| Crystal | Space group | Case | Method | Remark | Result | experimental value |
|---|---|---|---|---|---|---|
| CsCl-type AuMg | - | (001)-plane biaxial strain: +0.75% | SOGGA | - | volume 17.1 Å³/atom | unstrained AuMg (Pm-3m): volume 17.31 Å³/atom (diffraction) |
| KrH2 | P42/mnm | - | r2SCAN+rVV10 | doubtful | hole mass (harmonic mean over directions) 3.865 m_e | - |